{"compound": "Ti-Mn-Rh-Pb compound TiMnRhPb", "space_group": "F-43m, #216", "method": "SCAN", "atomic volume [A^3/atom]": 15}
{"compound": "B2NP", "space_group": "Pmn21", "system": "at 6 GPa", "method": "DFT-PBEsol", "atomic volume [A^3/atom]": 8}
{"compound": "Cu-Zn-Ga compound CuZn2Ga", "space_group": "Pmm2, #25", "method": "r2SCAN+SOC", "atomic volume [A^3/atom]": 14}
{"compound": "W-Cu-Ag compound W10CuAg", "space_group": "Immm, #71", "method": "r2SCAN+SOC", "atomic volume [A^3/atom]": 16}
{"compound": "ordered W3Ge0.5Si0.5", "space_group": "Pm-3, #200", "method": "r2SCAN+SOC", "atomic volume [A^3/atom]": 15}
{"compound": "Co-Ni-Al compound CoNiAl2", "space_group": "P4/mmm, #123", "method": "PET-OMat-S (machine-learned potential)", "atomic volume [A^3/atom]": 12}
{"compound": "Ga4In2PSb5", "space_group": "P3m1, #156", "method": "MACE-MPA-0 (machine-learned potential)", "atomic volume [A^3/atom]": 30}
{"compound": "NaCl-type magnesium telluride", "method": "DFT-PBEsol", "atomic volume [A^3/atom]": 26, "experimental value": "MgTe (P63mc): volume 33.00 Å³/atom (diffraction)"}
{"compound": "BaBiCa2P", "space_group": "P4mm, #99", "method": "DFT-r2SCAN", "atomic volume [A^3/atom]": 39}
{"compound": "Zn2ZrTiN4", "space_group": "P2/m", "method": "PET-MAD-S 1.6 (machine-learned potential)", "atomic volume [A^3/atom]": 11}
{"compound": "Mg3ZnO4", "space_group": "C2/m", "system": "-1.6% biaxial strain in the (010) plane", "method": "DFT-r2SCAN", "atomic volume [A^3/atom]": 9}
{"compound": "ordered Ga0.5Al0.5Sb", "space_group": "Pmm2, #25", "method": "DFT-PBEsol", "atomic volume [A^3/atom]": 29}
{"compound": "CaGeSe2", "space_group": "Pm, #6", "method": "DFT-PBEsol", "atomic volume [A^3/atom]": 24}
{"compound": "RhPdO2", "space_group": "R-3m", "method": "AM05", "atomic volume [A^3/atom]": 12}
{"compound": "cadmium zinc oxide CdZn2O3", "space_group": "P3m1, #156", "method": "r2SCAN+rVV10", "atomic volume [A^3/atom]": 13}
{"compound": "scandium aluminum nitride Sc2AlN3", "space_group": "Immm, #71", "system": "at 6 GPa", "method": "DFT-r2SCAN", "atomic volume [A^3/atom]": 10}
{"compound": "Ni-Cu-Al compound Ni2CuAl", "space_group": "P4/mmm, #123", "method": "DFT-PBEsol", "atomic volume [A^3/atom]": 11}
{"compound": "Nb-Co-Ir compound Nb4Co3Ir", "space_group": "I4/mmm, #139", "system": "-4.5% [110] uniaxial strain", "method": "DFT-PBEsol", "atomic volume [A^3/atom]": 14}
{"compound": "C4SiTa2W", "space_group": "P3m1, #156", "method": "DFT-PBEsol", "atomic volume [A^3/atom]": 13}
{"compound": "GaCu3", "space_group": "Pm-3m", "method": "mBEEF", "atomic volume [A^3/atom]": 12}
{"compound": "barium metaniobate", "space_group": "Pbam, #55", "method": "PET-OMat-S+D3(BJ) (machine-learned potential)", "atomic volume [A^3/atom]": 14, "experimental value": "BaNb2O6 (P21/c): volume 13.86 Å³/atom (diffraction)"}
{"compound": "Cd4Hg2STe5", "space_group": "P3m1", "method": "PET-OMat-S+D3(BJ) (machine-learned potential)", "atomic volume [A^3/atom]": 33}
{"compound": "VWSb4", "space_group": "Cm", "method": "DFT-HSE06", "atomic volume [A^3/atom]": 21}
{"compound": "O4SnTe", "space_group": "P213, #198", "method": "DFT-HSE06", "atomic volume [A^3/atom]": 18}
{"compound": "barium yttrium silicide BaY2Si6", "space_group": "R-3m, #166", "method": "DFT-PBEsol", "atomic volume [A^3/atom]": 20}
{"compound": "Zn2SiO4", "space_group": "I-42m", "system": "at 3 GPa", "method": "rigid-ion Morse (force field)", "atomic volume [A^3/atom]": 12, "experimental value": "Zn2SiO4 (R-3) at ambient pressure: volume 12.46 Å³/atom (diffraction)"}
{"compound": "GeS2Se4Sn2", "space_group": "P3m1, #156", "method": "r2SCAN+rVV10", "atomic volume [A^3/atom]": 24}
{"compound": "ordered LaOBr0.5I0.5", "space_group": "P4mm, #99", "method": "PET-OMat-S+D3(BJ) (machine-learned potential)", "atomic volume [A^3/atom]": 23}
{"compound": "RaSSrTe", "space_group": "R3m, #160", "method": "rVV10", "atomic volume [A^3/atom]": 37}
{"compound": "ordered BaHf0.5Ti0.5RhP2", "space_group": "C222, #21", "method": "HSE12", "atomic volume [A^3/atom]": 21}
{"compound": "lanthanum zinc nickel antimonide La2ZnNiSb2", "space_group": "P-6m2, #187", "method": "DFT-PBEsol", "atomic volume [A^3/atom]": 24}
{"compound": "magnesium metagermanate", "space_group": "P21/m, #11", "method": "HSE06+D3", "atomic volume [A^3/atom]": 12, "experimental value": "MgGeO3 (C2/c): volume 10.88 Å³/atom (293 K, diffraction)"}